WS2, sheet, +0.5% biaxial strain in its plane / WC / calculated band gap: 1.88 eV
orthorhombic VPdPt in Fmm2, No. 42 / DFT-PBEsol / calculated band gap: 0.00 eV
trigonal Ba3ZrTi2O9 in P-3m1, No. 164 / DFT-HSE06 / calculated band gap: 3.66 eV
orthorhombic SeO2Cl2 in Fdd2, No. 43 / HSE06+D3(BJ) / calculated band gap: 4.24 eV
triclinic TeS in P1, No. 1, 0.5 GPa / vdW-DF3-opt1 / calculated band gap: 0.54 eV
tetragonal Zr2MnAg in P4/mmm, No. 123, 7.5 GPa / DFT-HSE06 / calculated band gap: 0.00 eV
γ-trisilicon tetranitride, (111) biaxial strain, ε = +1.5% / DFT-HSE06 / calculated band gap: 4.43 eV; vs experiment: unstrained Si3N4 (cubic spinel, Fd-3m): band gap = 4.8 eV (powder, soft X-ray absorption and emission spectroscopy)
orthorhombic Ta2NbWSe8 in Pmm2, No. 25, (010)-plane biaxial strain: +4.5%, cell clamped out of plane / rev-vdW-DF2 / calculated band gap: 0.00 eV
La2OSeF2 in R-3m, at 16 GPa / DFT-HSE06 / calculated band gap: 4.08 eV
cubic NiPt3Si8 in Pm-3m, No. 221, (110) biaxial strain, ε = -1.2% / AM05 / calculated band gap: 0.00 eV
trigonal In4NAs3 in P3m1, No. 156, uniaxial ε_[0001] = +3%, ε⊥ = 0 / DFT-PBEsol / calculated band gap: 0.00 eV
SeS in P1, +3% biaxial strain in the (001) plane, other dimensions held / GLLB-SC / calculated band gap: 3.15 eV
rhombohedral LaMgPO in R-3m, No. 166 / DFT-r2SCAN / calculated band gap: 2.33 eV
rhombohedral BiInSe2 in R-3m, No. 166 / DFT-HSE06 (remark: doubtful: the k-points may have missed a band edge, or a crossing of bands) / calculated band gap: 0.15 eV
orthorhombic plumbous oxide, 1 GPa / DFT-HSE06 / calculated band gap: 2.91 eV; vs experiment: PbO (orthorhombic, Pbcm) at ambient pressure: band gap = 2.67 eV (300 K, indirect)
hexagonal TiCoSi in P-62m, No. 189 / DFT-HSE06 / calculated band gap: 0.00 eV
Cd4BeSTe4 in R3m / DFT-HSE06 / calculated band gap: 1.33 eV
monoclinic In2HfSe3 in P21/m, No. 11 / vdW-DF2 / calculated band gap: 0.18 eV
orthorhombic Cu2BiBSe4 in Ama2, No. 40 / DFT (LDA) / calculated band gap: 0.00 eV
triclinic Cr3Se4 in P-1, No. 2, (001) biaxial strain, ε = +3% / PBEsol+DMFT / calculated band gap: 0.00 eV
monoclinic lithium ruthenate (Li2RuO3) in C2/c, No. 15, ordering with C2 symmetry, 56% of pairs unlike / SOGGA11 / calculated band gap: 0.00 eV; vs experiment: Li2RuO3 (monoclinic dimerized honeycomb (valence bond crystal), P21/m): band gap = 0.11 eV (single crystal, 300 K, infrared reflectance with Tauc-Lorentz fit)
monoclinic C12Cl8N4Se2 in C2/m, No. 12 / TASK / calculated band gap: 0.28 eV
Ag3TeS3F in R3m / DFT-PBEsol (remark: doubtful) / calculated band gap: 0.81 eV
tetragonal Ce3Ni2B2N3 in I4/mmm, No. 139, (001) biaxial strain, ε = -0.5% / DFT-HSE06 / calculated band gap: 0.00 eV